First-principles data

compound, symmetry, case, theory, remark, result, measured
ordered AlP0.25As0.25Sb0.5, "I-42m, #121", -, DFT (r2SCAN), -, a-axis length 5.881 Å; c-axis length 23.45 Å; theoretical density 3.747 g cm⁻³; mean distance to the closest neighbouring atom 2.503 Å, -
high-temperature hexagonal barium aluminum oxide, -, [0001] axis strained uniaxially by -1.2%, DFT-PBEsol, doubtful, hole eff. mass (directional harmonic avg.) 2.942 m_0, -
C6H4ClN3, P-1, at 1.5 GPa, r²SCAN+rVV10, doubtful, hole eff. mass (directional harmonic avg.) 3.363 m_0, -
PbHg4Te5, "I-4m2, #119", -, hybrid DFT (HSE06), -, volume per atom 37.7 Å³/atom, -
Nd2MnIr4As3, "P-4m2, #115", -, DFT-PBEsol, -, maximum site-projected spin moment 3.167 μ_B, -
pyrochlore scandium pyrosilicate, "Fd-3m, #227", -, SevenNet-l3i5 (machine-learned potential), -, volume per atom 9.4 Å³/atom, Sc2Si2O7 (C2/m): volume 11.47 Å³/atom (diffraction)
C22H8NiO6S12, "P21/c, #14", -, MGGAC, doubtful: the result may have an error that comes from the set-up or the analysis, electron effective mass m* 2.23 m_0, -
ordered In0.5Ga0.5P0.75As0.25, "Pm, #6", +1.5% biaxial strain parallel to (001), DFT-PBEsol, doubtful: the gap is so narrow that the bands may be inverted, hole eff. mass (directional harmonic avg.) 0.094 m_0, -
W3Pb, "Pm-3n, #223", -, N12, -, N(E) within ~0.2 eV of EF 0.591 states/eV per atom; modulus of rigidity (Hill average) 100.7 GPa; VRH Young's modulus 265.3 GPa; C11 415.5 GPa; C12 155.8 GPa; C44 84.85 GPa, -
MnFePtNi, P4mm, at 3 GPa, DFT-PBEsol, not the ground state, N(E) within ~0.2 eV of EF 1.272 states/eV per atom; mean magnitude of the group velocity on the Fermi surface 2.191 10⁵ m/s; spin polarization near the Fermi level -67.51 %; maximum site-projected spin moment 3.427 μ_B, -
Hf3Nb2C3N2, "I4/mmm, #139", -, AM05, -, N(E) within ~0.2 eV of EF 0.327 states/eV per atom, -
Ti2MnRh2CoAl2, "P-4m2, #115", -, hybrid DFT (HSE06), -, N(E) within ~0.2 eV of EF 0.030 states/eV per atom, -
beta-V2O5, P21/m, -, HSE06+D3(BJ), -, calculated band-gap energy 2.84 eV, "V2O5 (layered bulk V2O5, Pmmn): optical gap 2.35 eV (optical measurement from earlier literature)"
Lu2C2N4O, "C2/c, #15", -, HSE06+BSE, doubtful, lowest direct exciton binding energy 0.605 eV; refractive index at λ = 589 nm from the Bethe–Salpeter equation 2.242, -
Cs4CrGeBr12, "R-3m, #166", -, N12, -, net magnetization 0.12 μB per atom, -
EuMgBi2, "I4/mmm, #139", -, PBEsol+SOC, "doubtful: the average over energy may be far from the value at the Fermi level itself, and can even change the other way", N(E) within ~0.2 eV of EF 1.176 states/eV per atom, -
ordered Hf0.5Zr0.5NbGa, "P4/nmm, #129", -, PBEsol+DMFT, -, largest paramagnetic-state d-shell local moment at long times 0.127 μ_B; maximum equal-time d-shell moment 1.732 μ_B; quasiparticle mass enhancement factor m*/mb 1.057, -
Ti2MoIr2CoAl2, "P-4m2, #115", -, MACE-MPA-0 (machine-learned potential), -, formation enthalpy -0.70 eV per atom, -
AsSeBr, P63mc, -, rev-vdW-DF2, -, electron effective mass m* 0.40 m_0, -
CaIrGaSn, "Cmc21, #36", 0.5 GPa, DFT (r2SCAN), -, volume per atom 20.5 Å³/atom, -
NaIBr2, "R-3m, #166", -, PBEsol+D3, doubtful: it relaxed to a cell whose proportions differ from the given one's by over 8%, volume per atom 33.3 Å³/atom, -
Co3Ni2, "P4/mmm, #123", -, EAM (force field), -, C44 109.5 GPa; νH 0.325; polycrystalline longitudinal sound velocity 5.570 km s⁻¹; transverse wave speed cT in a polycrystalline solid 2.837 km s⁻¹; θD^el 424.9 K, -
LaLuCu2Ni2, "P-3m1, #164", using the LaScCu2Ni2 cell parameters, DFT-PBEsol, -, N(E) within ~0.2 eV of EF 0.608 states/eV per atom, -
Sr2PtNiO6, "R-3, #148", -, PET-OMat-S (machine-learned potential), -, C44 42.50 GPa; νH 0.337; polycrystalline longitudinal sound velocity 5.199 km s⁻¹; transverse wave speed cT in a polycrystalline solid 2.579 km s⁻¹; θD^el 369.5 K, -